Q: What does r2SCAN+rVV10 give for Cs2Ca2US6 in C2/m?
A: The volume is 31 Å³/atom.

Task: estimate the r2SCAN result for CsLiAc2O4 in Cmcm, No. 63.
Answer: volume 19 Å³/atom

Task: estimate the r2SCAN result for YOsH5 in Cmcm, No. 63.
Answer: volume 9 Å³/atom

Task: estimate the r2SCAN result for LaAuOSe in P4bm.
Answer: volume 20 Å³/atom

Q: What does r2SCAN+rVV10 give for Tl3DyTm2Se6 in C2/m, No. 12?
A: The volume is 28 Å³/atom.

Task: estimate the r2SCAN result for Mg2PdIn8 in P4/mmm, No. 123.
Answer: volume 23 Å³/atom

Task: estimate the r2SCAN result for Sc3Ni8Pd in R3m, No. 160.
Answer: volume 13 Å³/atom

Task: estimate the r2SCAN+rVV10 result for Sr2Sn2As2P in C2/m, No. 12.
Answer: volume 29 Å³/atom

Task: estimate the r2SCAN result for Na4Ag3Cl8 in C2/m, No. 12.
Answer: volume 22 Å³/atom

Task: estimate the r2SCAN+rVV10 result for SrInBi in P3m1, No. 156.
Answer: volume 34 Å³/atom

Measurements on Co3Al2Si3O12 (Ia-3d) find a volume of 9.40 Å³/atom (diffraction).
Task: estimate the r2SCAN+U result for Co3Al2Si3O12 in Ia-3d, No. 230.
Answer: volume 9 Å³/atom

Q: What does r2SCAN+rVV10 give for Y3SbSe in Pnma, No. 62?
A: The volume is 27 Å³/atom.

Task: estimate the r2SCAN result for Ti2NbB4 in Immm.
Answer: volume 10 Å³/atom

Q: What does r2SCAN give for Mg2Co3Sn in P6_3/mmc, No. 194?
A: The volume is 15 Å³/atom.

Q: What does r2SCAN give for Sc5Ni4In in P4/mmm, No. 123?
A: The volume is 17 Å³/atom.

Task: estimate the r2SCAN result for Ti4Fe in I4/mmm, No. 139.
Answer: volume 15 Å³/atom

Q: What does r2SCAN give for IrCuSn4 in I4/mcm?
A: The volume is 20 Å³/atom.

Task: estimate the r2SCAN result for MgInSn2 in P4/mmm, No. 123.
Answer: volume 25 Å³/atom

Task: estimate the r2SCAN result for YNi2GeP in I4mm, No. 107.
Answer: volume 15 Å³/atom

Q: What does r2SCAN give for SrMg2Zn in P4/nmm?
A: The volume is 27 Å³/atom.

Task: estimate the r2SCAN+rVV10 result for Cs4La3YS8 in R-3m, No. 166.
Answer: volume 31 Å³/atom

Task: estimate the r2SCAN result for Ag2ZnPdF6 in P2_1/c, No. 14.
Answer: volume 13 Å³/atom

Task: estimate the r2SCAN result for ScFe2BP in I4mm, No. 107.
Answer: volume 12 Å³/atom

Task: estimate the r2SCAN+rVV10 result for Pb2CdUS6 in R3, No. 146.
Answer: volume 25 Å³/atom